First-principles data

Formula, Space group, System, Theory, Result, lab value
Ga4 In1 Ir1 Y1, P4/mmm, -, r2SCAN, unit-cell parameter a 4.409 angstrom; c 6.836 angstrom; mass density 8.433 g/cm^3; average distance from each atom to its closest neighbor 2.703 angstrom, -
delafossite YCuO2, R-3m, -, r2SCAN, unit-cell parameter a 3.533 angstrom; c 17.00 angstrom; mass density 5.001 g/cm^3; average distance from each atom to its closest neighbor 1.927 angstrom; mean separation ⟨d⟩ between yttrium and its 6 closest neighbors 2.283 angstrom, "a = 3.53, c = 17.13 Å (3-layer polytype, powder)"
BaCu3O4, Cmmm, -, r2SCAN, unit-cell parameter a 5.508 angstrom; unit-cell parameter b 10.97 angstrom; c 3.954 angstrom; mass density 5.446 g/cm^3; average distance from each atom to its closest neighbor 2.029 angstrom; mean separation ⟨d⟩ between copper and its 4 closest neighbors 1.927 angstrom, "a = 5.54, b = 10.97, c = 3.94 Å (diffraction, on the paper's own axes)"
CsCl-type RuGa, -, -, r2SCAN, unit-cell parameter a 3.001 angstrom; mass density 10.50 g/cm^3; average distance from each atom to its closest neighbor 2.599 angstrom; mean separation ⟨d⟩ between gallium and its 8 closest neighbors 2.599 angstrom, a = 3.01 Å (CsCl type)
SrCaO2, P4/mmm, at 8 GPa, r2SCAN, unit-cell parameter a 3.464 angstrom; c 4.895 angstrom; mass density 4.515 g/cm^3; average distance from each atom to its closest neighbor 2.447 angstrom; minimum first-shell coordination distance d_min of O 2.447 angstrom; largest O–ligand distance in the first coordination shell 2.449 angstrom, -
ordered Cu2ZnSiSe2.5S1.5, P1, -, HSE06, unit-cell parameter a 6.328 angstrom; unit-cell parameter b 6.728 angstrom; c 7.624 angstrom; mass density 4.769 g/cm^3; average distance from each atom to its closest neighbor 2.255 angstrom; mean separation ⟨d⟩ between silicon and its 4 closest neighbors 2.236 angstrom, -
Ti6Ga2C, P4/mmm, -1% uniaxial strain along [001], r2SCAN, unit-cell parameter a 4.139 angstrom; c 7.899 angstrom; mass density 5.384 g/cm^3; average distance from each atom to its closest neighbor 2.407 angstrom; minimum first-shell coordination distance d_min of C 2.069 angstrom; largest C–ligand distance in the first coordination shell 2.102 angstrom, -
Br1 Cl3 Pd1 Tl2, Amm2, under uniaxial strain of -1.6% in the [001] direction, r2SCAN, unit-cell parameter a 4.258 angstrom; unit-cell parameter b 10.50 angstrom; c 9.899 angstrom; mass density 5.264 g/cm^3; average distance from each atom to its closest neighbor 2.611 angstrom; minimum first-shell coordination distance d_min of Cl 2.316 angstrom, -